Calculated properties

Crystal, Symmetry, Case, Theory, Remark, Result, measured
wurtzite InSb, P63mc, +1.8% shear strain between [1-100] and [0001], LDA, -, theoretical band gap Eg 0.0 eV, unstrained InSb (F-43m): band gap 0.17 eV (298 K)
Rb2TiCl6, P-3m1, -, r²SCAN, -, cell volume per atom 27 Å³/atom, Rb2TiCl6 (Fm-3m): volume 27.13 Å³/atom (diffraction)
CdBe2S2Se, Imm2, +1.6% uniaxial strain along [100], r²SCAN, -, cell volume per atom 18 Å³/atom, -
FeCoNi2, P4/mmm, +1% biaxial strain in the (001) plane, GGA-PBEsol, -, DOS within ~0.2 eV of EF 0.787 states/eV per atom; mean Fermi speed 3.213 10⁵ m/s; DOS spin polarization near EF -58.22 %; largest local spin magnetic moment μ_spin 2.737 μ_B; strain energy 2.366 meV per atom; mean biaxial stress (tension positive) 3.110 GPa, -
CoNi3Al2, P2/m, -, HISS, doubtful: it relaxed to a cell whose proportions differ from the given one's by over 8%, magnetic moment per atom 0.6 μB/atom, -
Sr2GeO4, I4/mmm, +0.5% biaxial strain in the (001) plane, r²SCAN, -, "frequency of the lowest Γ-point optical mode (negative values denote imaginary frequencies) 129.9 cm⁻¹; direction-averaged lattice contribution to the thermal conductivity at 300 K 9.351 W/(m·K); lattice thermal conductivity perpendicular to the c axis at 300 K 9.766 W/(m·K); lattice thermal conductivity κL along c at 300 K 8.521 W/(m·K); mean phonon thermal conductivity κph at 300 K, excluding phonon-isotope scattering 9.402 W/(m·K)", -
K3NaH2O2Cl2, Pm, -, r²SCAN, -, formation enthalpy -1.7 eV atom⁻¹, -
zinc blende SiGe, F-43m, +1.2% biaxial strain in the (110) plane, r²SCAN, -, cell volume per atom 22 Å³/atom, -
CdHgZn2S4, Cm, "+1.5% uniaxial strain along [010], other dimensions held", evGW0@r2SCAN, -, theoretical minimum direct band gap 2.176 eV, -
Pd2NiRu5, I4/mmm, -, PET-OMat-S (machine-learned potential), -, G_VRH 115.2 GPa; VRH-averaged elastic modulus E 298.4 GPa; C11 362.0 GPa; C12 189.8 GPa; C13 185.3 GPa; C33 340.7 GPa, -
MgZrCuAg, F-43m, -, TM, -, DOS within ~0.2 eV of EF 0.469 states/eV per atom; mean Fermi speed 4.682 10⁵ m/s, -
Be2HgZnTe4, P3m1, -, PBEsol+D3(BJ), -, theoretical minimum direct band gap 0.633 eV, -
Sc2AuGa3, P3m1, -, PBEsol+SOC, -, DOS within ~0.2 eV of EF 0.272 states/eV per atom, -
Sc2PBi, P63/mmc, "+1.5% biaxial strain in the (11-20) plane, other dimensions held", HSE, -, frequency of the lowest Γ-point optical mode (negative values denote imaginary frequencies) 56.77 cm⁻¹, -
YTaAs, I4/mmm, +0.75% biaxial strain in the (001) plane, optB88-vdW, -, DOS within ~0.2 eV of EF 0.658 states/eV per atom; strain energy 1.789 meV per atom; mean biaxial stress (tension positive) 1.863 GPa, -
TaNi2In, Fm-3m, -, HSE, -, formation enthalpy -0.2 eV atom⁻¹, -
Mn2PtGe, P4/mmm, -, r2SCAN+SOC, -, DOS within ~0.2 eV of EF 0.509 states/eV per atom; largest local spin magnetic moment μ_spin 3.880 μ_B; largest single-atom μ_orb (magnitude) 0.013 μ_B, -
Rb3OI, Pm-3m, -, LDA, -, C44 10.86 GPa; Poisson's ratio (Voigt–Reuss–Hill average) 0.248; aggregate compressional wave velocity VP 3.149 km s⁻¹; polycrystalline shear wave velocity 1.823 km s⁻¹; elastic Debye temperature θD 189.6 K, -
AlB2-type TiB2, P6/mmm, -, GGA-PBEsol, -, DOS within ~0.2 eV of EF 0.129 states/eV per atom, -
NbRuIrCo, Pmmm, -1.6% biaxial strain in the (001) plane, GGA-PBEsol, -, theoretical band gap Eg 0.0 eV, -
Ga6AsSb5, Pmm2, -, GGA-PBEsol, -, cell volume per atom 28 Å³/atom, -
Ca6Mg3AgAu2, Cmmm, -, MS0, -, cell volume per atom 28 Å³/atom, -
Heusler MnCo2Sb, Fm-3m, -, optB86b-vdW, -, cell volume per atom 13 Å³/atom, -
Sc2TiGeO7, Cm, -, r²SCAN, -, cell volume per atom 13 Å³/atom, -